YPtCu4 (F-43m) by r2SCAN meta-GGA => density of states within about 0.4 eV of the Fermi level 0.467 states/eV per atom
Hf₂GeSiO₈ (I4̄), neutral hafnium monovacancy (site 2 of 2), periodic cell with 24 atoms by DFT-LDA => net spin moment of the cell 0.000 μB, largest spin moment on one atom 0.000 μB
Bi₃Pt₂Sb (R3̄), substitutional cadmium on the antimony site, site fraction 1/4 by DFT (PBEsol) => density of states within about 0.4 eV of the Fermi level 0.416 states/eV per atom
hexagonal molybdenum monophosphide, (112̄0)-oriented surface, film 4.9 angstroms in thickness by optB88-vdW (remark: doubtful: it includes the strain energy of another functional's geometry) => surface energy 2.4 J/m2
alpha-trigermanium tetranitride, neutral interstitial lithium atom, Ge-rich limit, 28-atom supercell by PET-MAD-S 1.6+D3(BJ) (machine-learned potential) => defect formation energy -1.7 eV
Hg₃Cd₃Se₂STe₃ (Cm), neutral antisite tellurium on the mercury sublattice (site 2 of 2), periodic cell with 36 atoms by r2SCAN meta-GGA => largest spin moment on one atom 0.000 μB
MoPt2-type VPt2 (Immm) by MEAM (force field) => volume 14 Å³/atom; vs experiment: volume 14.39 Å³/atom (diffraction)
Mg₇Li (Im3̄m) by DFT (PBEsol) => density of states within about 0.4 eV of the Fermi level 0.381 states/eV per atom, highest zone-centre vibration of the computed cell 289.8 cm⁻¹, energy of mixing from Li and Mg in the Im-3m structure -22.85 meV/atom
Ge4SnC3 (P3m1), neutral Ge vacancy (site 4 of 4), 32-atom cell, from the pure elements by SevenNet-0 (machine-learned potential) => defect formation energy 0.3 eV
Al₂InYN₄ (R3m), (112̄0)-oriented surface, film 6.3 angstroms in thickness by DFT (PBEsol) => mean distance to the nearest neighbour 2.015 Å, distance between the film's outermost nuclei 5.269 Å, shortest distance between two atoms 1.864 Å
La2CCl (R-3m) by DFT (PBE) => density of states within about 0.2 eV of the Fermi level 0.382 states/eV per atom, mean Fermi velocity 5.035 10⁵ m/s
RuWSi (P31m), neutral tungsten monovacancy, periodic cell with 27 atoms by rev-vdW-DF2 (remark: doubtful: the average over energy may be far from the value at the Fermi level itself, and can even change the other way) => density of states within about 0.4 eV of the Fermi level 0.815 states/eV per atom